Ca2 F1 N1 [#227]; HSE06; Poisson's ratio (Voigt–Reuss–Hill average) 0.238; polycrystalline longitudinal sound velocity 6.679 km s⁻¹; aggregate shear-wave velocity VS 3.916 km s⁻¹; ΘD (elastic) 518.8 K
intermetallic Sc3MnPb2 [#164]; r2SCAN; Poisson's ratio (Voigt–Reuss–Hill average) 0.360; polycrystalline longitudinal sound velocity 3.611 km s⁻¹; aggregate shear-wave velocity VS 1.687 km s⁻¹; ΘD (elastic) 200.7 K
Ta3Pt [Pm-3n]; HSE06; Poisson's ratio (Voigt–Reuss–Hill average) 0.294; polycrystalline longitudinal sound velocity 4.733 km s⁻¹; aggregate shear-wave velocity VS 2.558 km s⁻¹; ΘD (elastic) 329.3 K
intermetallic Au3Rh [#221]; LDA; Poisson's ratio (Voigt–Reuss–Hill average) 0.427; polycrystalline longitudinal sound velocity 3.728 km s⁻¹; aggregate shear-wave velocity VS 1.329 km s⁻¹; ΘD (elastic) 178.9 K
zirconium vanadium oxide (Zr3VO) [#221]; HSE06; Poisson's ratio (Voigt–Reuss–Hill average) 0.269; polycrystalline longitudinal sound velocity 6.420 km s⁻¹; aggregate shear-wave velocity VS 3.610 km s⁻¹; ΘD (elastic) 463.3 K
zincblende GaBi [#216]; PET-OMAD-S (machine-learned potential); Poisson's ratio (Voigt–Reuss–Hill average) 0.327; polycrystalline longitudinal sound velocity 2.853 km s⁻¹; aggregate shear-wave velocity VS 1.445 km s⁻¹; ΘD (elastic) 152.5 K
A15 Mo3Ge; r2SCAN; Poisson's ratio (Voigt–Reuss–Hill average) 0.284; polycrystalline longitudinal sound velocity 6.528 km s⁻¹; aggregate shear-wave velocity VS 3.586 km s⁻¹; ΘD (elastic) 481.8 K [experiment: Debye temperature 510 K (polycrystal, calorimetric, low-temperature specific heat)]
potassium hafnium niobium oxide (K2HfNbO6) [#225]; r2SCAN; Poisson's ratio (Voigt–Reuss–Hill average) 0.256; polycrystalline longitudinal sound velocity 7.497 km s⁻¹; aggregate shear-wave velocity VS 4.293 km s⁻¹; ΘD (elastic) 597.3 K
lithium magnesium mercury antimonide (LiMgHgSb) [#216]; WC; Poisson's ratio (Voigt–Reuss–Hill average) 0.289; polycrystalline longitudinal sound velocity 3.362 km s⁻¹; aggregate shear-wave velocity VS 1.831 km s⁻¹; ΘD (elastic) 220.9 K
cubic antiperovskite La3AlN; PBEsol; Poisson's ratio (Voigt–Reuss–Hill average) 0.238; polycrystalline longitudinal sound velocity 4.715 km s⁻¹; aggregate shear-wave velocity VS 2.763 km s⁻¹; ΘD (elastic) 310.0 K
barium zirconium palladium oxide (Ba2ZrPdO6) [#225]; PBEsol; Poisson's ratio (Voigt–Reuss–Hill average) 0.259; polycrystalline longitudinal sound velocity 6.491 km s⁻¹; aggregate shear-wave velocity VS 3.702 km s⁻¹; ΘD (elastic) 515.1 K
Mo3Ir [Pm-3n]; r2SCAN; Poisson's ratio (Voigt–Reuss–Hill average) 0.326; polycrystalline longitudinal sound velocity 5.952 km s⁻¹; aggregate shear-wave velocity VS 3.023 km s⁻¹; ΘD (elastic) 405.5 K [experiment: Debye temperature 452 K (A15)]
intermetallic LiHfCu4 [#216]; PBEsol; Poisson's ratio (Voigt–Reuss–Hill average) 0.302; polycrystalline longitudinal sound velocity 4.792 km s⁻¹; aggregate shear-wave velocity VS 2.551 km s⁻¹; ΘD (elastic) 357.4 K
intermetallic Zn7Al [#225]; PBEsol; Poisson's ratio (Voigt–Reuss–Hill average) 0.344; polycrystalline longitudinal sound velocity 4.285 km s⁻¹; aggregate shear-wave velocity VS 2.092 km s⁻¹; ΘD (elastic) 287.2 K
Hf2CuGa [Amm2]; PBEsol; Poisson's ratio (Voigt–Reuss–Hill average) 0.293; polycrystalline longitudinal sound velocity 4.376 km s⁻¹; aggregate shear-wave velocity VS 2.367 km s⁻¹; ΘD (elastic) 303.9 K
half-Heusler TaRhSn; r2SCAN; Poisson's ratio (Voigt–Reuss–Hill average) 0.316; polycrystalline longitudinal sound velocity 4.966 km s⁻¹; aggregate shear-wave velocity VS 2.575 km s⁻¹; ΘD (elastic) 318.9 K